Simulation summary

| crystal | space group | case | experimental value | theory | remark | mean atomic volume [Å3/atom] |
|---|---|---|---|---|---|---|
| gadolinium zirconium oxide (Gd3ZrO) | P-4m2 | - | - | MACE-MPA-0 (machine-learned potential) | - | 23.3 |
| Hg2WO4 | C2/c | - | - | r2SCAN meta-GGA | - | 16.4 |
| Cd2Sn2As2BiSb | C2 | at 0.5 GPa | - | GGA-PBEsol | - | 31.2 |
| intermetallic Nb4Co5Ir3 | P2/m | - | - | r2SCAN meta-GGA | doubtful | 14.1 |
| rubidium lanthanum yttrium oxide (Rb2LaYO4) | P2/m | - | - | SevenNet-0 (machine-learned potential) | - | 18.8 |
| Sn2AsI | R-3m | - | - | r2SCAN+rVV10+SOC | - | 30.3 |
| intermetallic BaMgAl | I4/mmm | +2% uniaxial strain along [110] | - | TM | - | 31.1 |
| titanium tantalum vanadium carbide (TiTaVC2) | C2 | - | - | HSE12s | - | 11.8 |
| Na2Rh | Fm-3m | - | - | PET-OMat-S (machine-learned potential) | - | 26.9 |
| Cd2OS | P3m1 | at 2 GPa | - | GGA-PBEsol | - | 19.6 |
| AgAu2ISe3Te | Cm | -1.5% uniaxial strain along [001] | - | r2SCAN+SOC | - | 29.1 |
| CuInS4Si | I-4 | -1% biaxial strain in the (001) plane | - | r2SCAN+D4 | - | 21.3 |
| ordered Ga0.4Al0.6N | Imm2 | - | - | DFT-LDA | - | 10.8 |
| Be4SO7 | F-43m | - | - | PET-OMat-S+D3(BJ) (machine-learned potential) | - | 7.9 |
| As2Ba3N8O6P4 | P-1 | +2.4% uniaxial strain along [001] | - | HSE06 hybrid DFT | - | 13.9 |
| intermetallic Fe3Ga | Immm | +2% uniaxial strain along [010] | unstrained Fe3Ga (Pm-3m): volume 12.67 Å³/atom (diffraction) | HSE06 hybrid DFT | - | 13.0 |
| CoPSe | P2_13 | - | - | r2SCAN meta-GGA | - | 14.5 |
| CSi5Sn2 | Cmm2 | - | - | PBEsol+D3 | - | 20.0 |
| 15R-CSi | - | - | CSi (P3m1): volume 10.34 Å³/atom (diffraction) | Tersoff (force field) | - | 10.4 |
| CaSe2 | C2/c | - | - | DFT-LDA | - | 24.0 |
| intermetallic Mg5GaSn | P4/mmm | - | - | r2SCAN meta-GGA | - | 22.0 |
| yttrium germanide (YGe3) | Cmcm | +1.6% biaxial strain in the (010) plane | - | r2SCAN meta-GGA | - | 21.1 |
| zinc tin phosphide (ZnSnP2) | P-4m2 | at 4 GPa | - | r2SCAN meta-GGA | - | 21.5 |
| scandium antimonide (Sc2Sb) | P4/nmm | - | volume 23.09 Å³/atom (293 K, diffraction) | r2SCAN+rVV10 | - | 23.1 |
| YHBr2 | P63/mmc | +1.2% biaxial strain in the (0001) plane | - | r2SCAN+D3(BJ) | - | 22.5 |
| potassium sodium titanium fluoride (KNaTiF6) | P312 | - | - | PET-OMat-S (machine-learned potential) | - | 17.3 |
| intermetallic MoPt2Ag | P4/mmm | - | - | EAM (force field) | - | 15.7 |
| AsNiSb | Pmn2_1 | - | - | MS1 | - | 18.2 |
| ordered Cd0.2Zn0.8Te | P3m1 | - | - | PET-OMat-S (machine-learned potential) | - | 30.9 |
| CdLiPTe4 | I-4 | - | - | optB88-vdW | - | 34.0 |
| RhCu2Al2 | P3m1 | - | - | AM05 | - | 14.2 |
| Al4AsS3 | I4/mmm | - | - | HSE06 hybrid DFT | - | 17.2 |